Calculations on CsNiCl3-type rubidium cobalt trichloride(11-20) (thickness t = 13.8 Å) with r²SCAN+rVV10 yield a magnetic moment of 0.60 μB/atom.
With BEEF-vdW, we obtain for Fe13Ga3 (Amm2) a magnetic moment of 1.91 μB/atom.
With HSE, we obtain for NiAsO4 (I41md) a magnetic moment of 0.17 μB/atom.
Calculations on CaFe2Si2 (Fmmm) with PBEsol+U+SOC yield a magnetic moment of 0.27 μB/atom.
Calculations on CrTaB4 (P6/mmm) with GGA-PBEsol yield a magnetic moment of 0.29 μB/atom.
With SOGGA, we obtain for Mn3Hf2Ge(10-10) (P6_3/mmc) (thickness t = 12.8 Å) a magnetic moment of 0.38 μB/atom.
Calculations on Heusler InMnNi2 with GGA-PBEsol yield a magnetic moment of 1.03 μB/atom. Experimentally, InMnNi2 (Fm-3m) has a saturation moment per atom of 1.028 μB (5 K, SQUID magnetometry).
Calculations on CrGaInScO6 (R3) with WC yield a magnetic moment of 0.30 μB/atom.
With GGA-PBEsol, we obtain for the (11-20) surface of GdB2 (P6/mmm) (6.5 Å film) a magnetic moment of 2.35 μB/atom.
With DFT-LDA, we obtain for the (110) surface of TiCo2Sn (P4/mmm) (4.3 Å film) a magnetic moment of 0.00 μB/atom.
Calculations on orthorhombic yttrium chromite with PBEsol+U (remark: not the ground state) yield a magnetic moment of 0.60 μB/atom.
With GGA-PBEsol, we obtain for Ir3CoTi4 (Cmmm) a magnetic moment of 0.15 μB/atom.
With HSE, we obtain for the (0 1 0) facet of Cr2O3 (chromic oxide) (Immm) (thickness t = 7.7 Å) (remark: not the ground state) a magnetic moment of 1.20 μB/atom.
With GGA-PBEsol, we obtain for PtIr2Fe (I-4m2) a magnetic moment of 0.76 μB/atom.
Calculations on CrNbC2 (P4/mmm) with BEEF-vdW yield a magnetic moment of 0.54 μB/atom.
Calculations on RuInI6 (C2) with HSE06+D3(BJ) yield a magnetic moment of 0.12 μB/atom.